Computed values

PBE predicts that Hg5SSe2Te2 (R3m) has an a of 4.507 Å, a lattice constant c of 55.31 Å, a ρ_calc of 7.414 g/cc, an average nearest-neighbor distance ⟨dNN⟩ of 2.710 Å and a shortest nearest-neighbor distance of 2.577 Å. r²SCAN+rVV10 gives Tl replacing Rb in CsRbSb2O6 (Fm-3m) (1 in 4) (remark: doubtful) a mean density of states in a window of roughly ±0.4 eV centred on EF of 0.084 states/eV per atom. PBEsol predicts that Ti2NbAl8 (Cm) (remark: doubtful: it includes the strain energy of another functional's geometry) has a formation energy referenced to the C2/m phases of Nb3Al8 and Ti3Al8 of -5.169 meV atom⁻¹. PBE gives a Nb2CN(11-20) slab (R-3m) (6.3 Å film) an E_vac − EF of 3.82 eV. r²SCAN+SOC predicts that In substituting for Mg in Mg2Pb (Fm-3m) (1 in 16) (remark: doubtful: it includes the strain energy of another functional's geometry) has a substitutional energy of 0.76 eV. PBE gives a FeAlF5(100) slab (Immm) (9.0 Å film) a net magnetization of 0.57 μB per atom. PBE gives the (10-10) surface of YSc2N3 (P-3m1) (5.7 Å film) an E_vac − EF of 3.72 eV. r²SCAN+D3(BJ) gives a (001)-oriented slab of Cu (about 7 Å thick) a mean density of states in a window of roughly ±0.2 eV centred on EF of 0.348 states/eV per atom. LDA gives a freestanding sheet of 3R-TaS2 (1 layer) an E_vac − EF of 6.17 eV. In the lab, TaS2 (P63/mmc) shows a work function of 5.6 eV. PBE predicts that a neutral Ge monovacancy in Si3GeSn2 (P3m1) (24-atom cell, from the pure elements) has a formation enthalpy of 1.56 eV. PBE predicts that a freestanding sheet of Ge3Sb6Se2STe9 (remark: doubtful: it includes the strain energy of another functional's geometry) has an enthalpy of formation of -0.12 eV per atom. PET-OMat-S (machine-learned potential) gives an AgCuSn(001) slab (I4/mmm) (12.6 Å film) a surface formation energy of 0.46 J/m2. PBEsol gives the (100) surface of rutile SnO2 (P42/mnm) (4.8 Å film) an ionization potential (IP) of 8.06 eV. When SnO2 (rutile, P42/mnm) is measured, the ionisation energy is 8.5 eV. PET-MAD-S 1.6 (machine-learned potential) predicts that Ga3Al3As2Sb4 (Cm) has a B0 of 54 GPa. HSE06@PBE gives Sn2S3Se (Imm2) a calculated largest spacing between adjacent energy levels near the Fermi level of 1.472 eV and a calculated ε(lowest unoccupied) − ε(highest occupied) of 1.472 eV. LDA predicts that InGaSb2 (P3m1) (remark: doubtful) has a shear modulus (VRH average) of 25.15 GPa, a Hill Young's modulus EH of 64.54 GPa, an elastic constant C11 of 83.39 GPa, an elastic constant C12 of 34.45 GPa, an elastic constant C13 of 26.69 GPa and an elastic constant C33 of 104.3 GPa. PBEsol gives TiPdSi2 (Pmn21) an a of 3.911 Å, a lattice parameter b of 5.724 Å, a lattice constant c of 5.042 Å, a ρ_calc of 6.193 g/cc, an average nearest-neighbor distance ⟨dNN⟩ of 2.529 Å and a shortest nearest-neighbor distance of 2.508 Å. r²SCAN predicts that a Sn2Sb2Se5(010) slab (Cm) (11.8 Å film) has a calculated Eg^dir of 1.139 eV. PBE predicts that a GeP3(10-11) slab (R-3m) (10.3 Å film) has an E_vac − EF of 4.35 eV. LDA gives a sheet of gamma-GaSe (R3m) (1 layer) an electron affinity (EA) of 4.23 eV. Measurements on GaSe (phase not stated) find an electron affinity of 3.35 eV. PBEsol predicts that vanadium replacing Zn in Cd2ZnSTe2 (P3m1) (1 in 4) has an a of 4.338 Å, a lattice constant c of 10.60 Å, a mean dopant-site bond length (CN = 4) of 2.640 Å and a volume change per atom of 0.616 %. PBE+D3 predicts that a neutral Ga-on-Al antisite defect in Ga2AlN3 (Imm2) (30-atom cell, from the pure elements) (remark: doubtful: it includes the strain energy of another functional's geometry) has a formation enthalpy of 1.93 eV. HSE06@PBE gives In2GeSiO7 (Cm) a calculated largest spacing between adjacent energy levels near the Fermi level of 3.944 eV and a calculated ε(lowest unoccupied) − ε(highest occupied) of 3.944 eV. PET-OMat-S (machine-learned potential) predicts that a RuIrSi4(11-20) slab (R-3m) (3.8 Å film) has a surface formation energy of 1.24 J/m2.